DFT results

DFT (r2SCAN) run on trigonal GdCuZnP2 [No. 156] finished: volume = 17.9 Å3/atom
r2SCAN+rVV10 run on monoclinic ruthenium tetraphosphide [No. 15] finished: volume = 15.5 Å3/atom [expt.: RuP4 (P-1): volume = 15.44 Å³/atom (diffraction)]
DFT (r2SCAN) run on orthorhombic Mg2ZnP2 [No. 36] finished: volume = 18.0 Å3/atom
DFT (r2SCAN) run on orthorhombic Na6MgSeS3 [No. 31] finished: volume = 23.9 Å3/atom
DFT (r2SCAN) run on tetragonal MgPdCuAu [No. 119] finished: volume = 15.0 Å3/atom
DFT (PBE) run on MoNiP [P-62m] finished: volume = 12.4 Å3/atom [expt.: volume = 12.24 Å³/atom (diffraction)]
DFT (PBE) run on anatase titanium dioxide finished: volume = 11.7 Å3/atom [expt.: volume = 11.36 Å³/atom (diffraction)]
DFT (PBE) run on orthorhombic Ba2ZnBi2 [No. 72] finished: volume = 38.5 Å3/atom [expt.: volume = 36.96 Å³/atom (200 K, diffraction)]
DFT (r2SCAN) run on monoclinic Sr2Ag(PO4)2 [No. 12] finished: volume = 14.8 Å3/atom
r2SCAN+rVV10 run on rhombohedral BeGaAsTe [No. 160] finished: volume = 22.5 Å3/atom
hybrid DFT (HSE06) run on CaSiN2 [Pna21] finished: volume = 12.4 Å3/atom [expt.: CaSiN2 (Pbca): volume = 12.11 Å³/atom (150 K, diffraction)]
DFT (r2SCAN) run on LuRu3Be2 [P6/mmm] finished: volume = 14.2 Å3/atom
DFT (PBE) run on triclinic Al4O3(AsO4)2 [No. 2] finished: volume = 10.3 Å3/atom
r2SCAN+rVV10 run on Ag2CdI4 [R3m], no spin finished: volume = 35.0 Å3/atom
r2SCAN+rVV10 run on trigonal Na2TeI6 [No. 162] finished: volume = 39.1 Å3/atom
DFT (PBE) run on hexagonal Zr3Nb2Zn3 [No. 193] finished: volume = 18.6 Å3/atom
DFT (r2SCAN) run on rock-salt europium telluride [No. 225] finished: volume = 35.3 Å3/atom [expt.: volume = 35.68 Å³/atom (diffraction)]
r2SCAN+rVV10 run on tetragonal Mn4FeCoAl2 [No. 115] finished: volume = 12.7 Å3/atom
DFT (r2SCAN) run on tetragonal BaRh2Sn2 [No. 129], NSP calculation finished: volume = 23.3 Å3/atom
r2SCAN+rVV10 run on CsInTe2 [I4/mcm] finished: volume = 38.8 Å3/atom [expt.: CsInTe2 (C2/c): volume = 42.56 Å³/atom (293 K, diffraction)]
DFT (PBE) run on rhombohedral TaMnFe4Ge2 [No. 166] finished: volume = 12.3 Å3/atom
r2SCAN+rVV10 run on orthorhombic Cs2GeI4 [No. 42] finished: volume = 46.2 Å3/atom
r2SCAN+U+rVV10 run on Rb2FeAuCl6 [I4/mmm] finished: volume = 26.0 Å3/atom
DFT (r2SCAN) run on rhombohedral TbPt3Ge4 [No. 166] finished: volume = 18.7 Å3/atom
DFT (r2SCAN) run on YPdSi [P4/nmm] finished: volume = 19.5 Å3/atom
DFT (PBE) run on Nb9Rh [P4/mmm] finished: volume = 17.7 Å3/atom
DFT (r2SCAN) run on Mg(BH4)2 [P42nm] finished: volume = 8.6 Å3/atom
DFT (PBE) run on tetragonal TaWNi [No. 129] finished: volume = 15.1 Å3/atom
hybrid DFT (HSE06) run on cubic magnesium telluride [No. 221] finished: volume = 25.2 Å3/atom [expt.: MgTe (P63mc): volume = 33.00 Å³/atom (diffraction)]
DFT (r2SCAN) run on Pb2B5O9I [Pnn2] finished: volume = 13.1 Å3/atom [expt.: volume = 12.98 Å³/atom (293 K, diffraction)]
DFT (r2SCAN) run on CsCl-type MgRh finished: volume = 14.8 Å3/atom [expt.: volume = 14.88 Å³/atom (diffraction)]
r2SCAN+U run on huntite-type neodymium ferroborate finished: volume = 10.2 Å3/atom [expt.: volume = 10.07 Å³/atom (diffraction)]